First-principles data

* SrSnO3 (P3m1), on the lattice of SrCeO3: SCAN (remark: doubtful: the gap is so narrow that the bands may be crossed or inverted) calculated band gap 0.1 eV; vs observed: unstrained SrSnO3 (Pnma): band gap = 3.9 eV (powder, 295 K, UV-Vis-NIR reflectance)